First-principles data

| Formula | Space group | System | Method | Result | lab value |
|---|---|---|---|---|---|
| Ga3P2As | P3m1 | +2.25% uniaxial strain along [0001] | PET-OMat-S (machine-learned potential) | lowest zone-centre optic mode frequency (negative when imaginary) 61.52 cm-1 | - |
| Ga3 N8 Sc2 Y3 | #8 | - | PET-OMat-S (machine-learned potential) | lowest zone-centre optic mode frequency (negative when imaginary) -47.14 cm-1 | - |
| Al1 As1 B1 N1 | #160 | - | DFT-LDA | lowest zone-centre optic mode frequency (negative when imaginary) 156.1 cm-1 | - |
| Heusler Ru2FeSi | - | - | r2SCAN meta-GGA | lowest zone-centre optic mode frequency (negative when imaginary) 232.8 cm-1 | - |
| AlB2-type TiB2 | P6/mmm | +2.25% shear strain between [0001] and [1-100] | DFT (PBEsol) | lowest zone-centre optic mode frequency (negative when imaginary) 503.7 cm-1 | - |
| Ga1 In1 O3 | #161 | +4.5% uniaxial strain along [0001] | DFT (PBEsol) | lowest zone-centre optic mode frequency (negative when imaginary) 126.0 cm-1 | - |
| Mo2 Se3 Te1 | #156 | -0.5% biaxial strain in the (0001) plane | PBE+D3(BJ) | lowest zone-centre optic mode frequency (negative when imaginary) 30.80 cm-1 | - |
| Ge7 Si1 | #25 | +1.5% biaxial strain in the (100) plane | DFT (PBEsol) | lowest zone-centre optic mode frequency (negative when imaginary) 72.58 cm-1 | - |
| Al1 Ca2 Sb1 | #38 | - | PET-OMAD-S (machine-learned potential) | lowest zone-centre optic mode frequency (negative when imaginary) 95.00 cm-1 | - |
| Al6 As6 Ga1 N1 | #8 | - | PET-MAD-S 1.6 (machine-learned potential) | lowest zone-centre optic mode frequency (negative when imaginary) 63.10 cm-1 | - |
| Cu2 Ni1 Zn1 | #123 | +1.5% uniaxial strain along [001] | PET-OMAD-S (machine-learned potential) | lowest zone-centre optic mode frequency (negative when imaginary) 162.8 cm-1 | - |
| Al1 Hf1 N3 Ru3 | #187 | - | PET-OMAD-S (machine-learned potential) | lowest zone-centre optic mode frequency (negative when imaginary) -74.75 cm-1 | - |
| Al2 Co1 Cu2 Ti1 | #38 | - | PET-OMat-S (machine-learned potential) | lowest zone-centre optic mode frequency (negative when imaginary) 86.49 cm-1 | - |
| Mo1 Te4 W1 | - | two-dimensional (2D) nanosheet | PET-OMat-S+D3(BJ) (machine-learned potential) | lowest zone-centre optic mode frequency (negative when imaginary) 73.53 cm-1 | - |
| YPb2TaO6 | Amm2 | - | r2SCAN+rVV10 | lowest zone-centre optic mode frequency (negative when imaginary) 46.88 cm-1 | - |
| C1 Ge3 Si3 Sn1 | #25 | - | PET-OMAD-S (machine-learned potential) | lowest zone-centre optic mode frequency (negative when imaginary) 62.38 cm-1 | - |
| O6 Pb1 Sr1 Ti2 | #25 | - | r2SCAN meta-GGA | lowest zone-centre optic mode frequency (negative when imaginary) 68.34 cm-1; ⟨ε_∞⟩ 5.798; n_avg (long-wavelength limit, mean over directions) 2.408 | Pb0.5Sr0.5TiO3 (alloy): refractive index = 2.27 (film, at 532 nm) |
| Ge2 O6 Sn1 | #21 | - | DFT (PBEsol) | lowest zone-centre optic mode frequency (negative when imaginary) -114.6 cm-1 | - |
| Hg1 S2 Zn1 | #156 | - | Stillinger-Weber (force field) | lowest zone-centre optic mode frequency (negative when imaginary) 30.72 cm-1 | - |
| NiPd | P4/nmm | - | EAM (force field) | lowest zone-centre optic mode frequency (negative when imaginary) 105.2 cm-1 | - |
| ThTi2O6 (thorium titanate) | #12 | +3% uniaxial strain along [001], other dimensions held | DFT (PBEsol) | lowest zone-centre optic mode frequency (negative when imaginary) 103.2 cm-1 | - |
| S5 Te1 Zn6 | #156 | - | MACE-MPA-0 (machine-learned potential) | lowest zone-centre optic mode frequency (negative when imaginary) 31.25 cm-1 | - |
| Cd1 La1 O4 Sc1 | #107 | - | SevenNet-l3i5+D3(BJ) (machine-learned potential) | lowest zone-centre optic mode frequency (negative when imaginary) -175.2 cm-1 | - |
| TaNbN2 | P-6m2 | - | PET-OMat-S (machine-learned potential) | lowest zone-centre optic mode frequency (negative when imaginary) 73.91 cm-1 | - |
| AlN (aluminum nitride) | #194 | +1.5% uniaxial strain along [11-20] | PET-MAD-S 1.6 (machine-learned potential) | lowest zone-centre optic mode frequency (negative when imaginary) 173.8 cm-1 | - |
| 4H-silicon carbide | #186 | - | Tersoff (force field) | lowest zone-centre optic mode frequency (negative when imaginary) 235.6 cm-1 | - |
| Al3 Cu2 | #164 | -0.8% biaxial strain in the (0001) plane | r2SCAN meta-GGA | lowest zone-centre optic mode frequency (negative when imaginary) 136.8 cm-1 | - |
| Al3 Te4 | #227 | - | r2SCAN meta-GGA | lowest zone-centre optic mode frequency (negative when imaginary) 58.67 cm-1 | - |
| Pb1 Se6 Sn2 Sr1 | #44 | - | PET-MAD-S 1.6 (machine-learned potential) | lowest zone-centre optic mode frequency (negative when imaginary) -60.08 cm-1 | - |
| trigonal Te | P3121 | -2% biaxial strain in the (0001) plane | PBEsol+D3(BJ) | lowest zone-centre optic mode frequency (negative when imaginary) 66.25 cm-1 | - |
| Al1 Ga1 N2 | #156 | - | DFT (PBE) | lowest zone-centre optic mode frequency (negative when imaginary) 182.7 cm-1; ⟨ε_∞⟩ 5.160; n_avg (long-wavelength limit, mean over directions) 2.272; birefringence (n_e − n_o) 0.040 | Al0.5Ga0.5N (alloy, P63mc): electronic permittivity = 4.4 (film, in the basal plane, infrared ellipsometry) |
| Cs1 S1 Se1 Ti1 | #25 | - | SevenNet-0 (machine-learned potential) | lowest zone-centre optic mode frequency (negative when imaginary) 45.02 cm-1 | - |